* Ag3BiIn3Sb (Pmm2): PBE+SOC calculated energy gap 0.00 eV
* ordered In0.8Al0.2As (R3m): PBEsol0 calculated energy gap 1.09 eV
* MgNiZn2 (P4/mmm), with the lattice vectors of NiHgZn2: PBE calculated energy gap 0.00 eV
* CsAgF3 (I4/mcm), +0.8% biaxial strain in the (001) plane: r2SCAN calculated energy gap 0.00 eV
* ordered PbGe2.5Si2.5 (P3m1), biaxial ε_∥ = -0.8%, (0001) plane: PBE calculated energy gap 0.00 eV
* W3Mo5N8 (P-6m2), at 8 GPa: r2SCAN+rVV10 calculated energy gap 0.00 eV
* CdLi2S4Si (I-4): HSE06@PBE calculated energy gap 4.16 eV [expt.: CdLi2S4Si (Pmn21): band gap 3.76 eV]
* cesium platinum iodide (Fm-3m): HSE06@PBE calculated energy gap 1.27 eV [expt.: optical gap 1.3 eV (powder, UV-vis-NIR with integrating sphere)]
* Se4SnTa, two-dimensional crystal: PBEsol calculated energy gap 0.00 eV
* Hf3O8Si (Cmmm): PBEsol calculated energy gap 2.72 eV
* BiScSe2Te, two-dimensional crystal: HSE06+D3(BJ) calculated energy gap 1.24 eV
* WC-type vanadium nitride, ε_[1-100] = +2%, uniaxial: rSCAN calculated energy gap 0.00 eV [expt.: unstrained VN (NaCl type, Fm-3m): band gap 0 eV (a metal, no gap)]
* BaTiO3 (Amm2), +2.4% biaxial strain in the (001) plane: PBE0 calculated energy gap 4.36 eV [expt.: BaTiO3 (perovskite): band gap 3.2 eV (approximate, undoped)]
* NiRb2Te2 (Immm), +2% axial strain along [010] at fixed cross-section: r2SCAN+rVV10 calculated energy gap 0.71 eV
* cadmium selenate (Cmcm): HSE06@PBE calculated energy gap 3.46 eV
* As2GeS2Te2 (Cm), pressurized to 4 GPa: HSEsol calculated energy gap 0.00 eV
* Cu3In2Rh3 (R-3m): PBE calculated energy gap 0.00 eV
* Cd5S6Zn (P3m1), +1% (0001) biaxial strain, out-of-plane dimension fixed: HSE06 calculated energy gap 2.32 eV
* germanium difluoride (Pnma): PBE0@PBE calculated energy gap 5.98 eV
* Si2GeO6 (C222), +2.4% uniaxial strain along [100]: HSE06@PBE calculated energy gap 6.53 eV
* AlAs2Ga2P (Imm2): PBEsol calculated energy gap 1.00 eV
* ordered MoS0.75Te1.25 (Cm): HSE03 calculated energy gap 0.82 eV
* δ′-NbN (P63/mmc), started as P63/mmc: PW91 calculated energy gap 0.00 eV [expt.: NbN (δ, cubic, Fm-3m): band gap 0 eV (a metal, no gap)]
* CuInSn (I4mm): PBE+D3(BJ) calculated energy gap 0.00 eV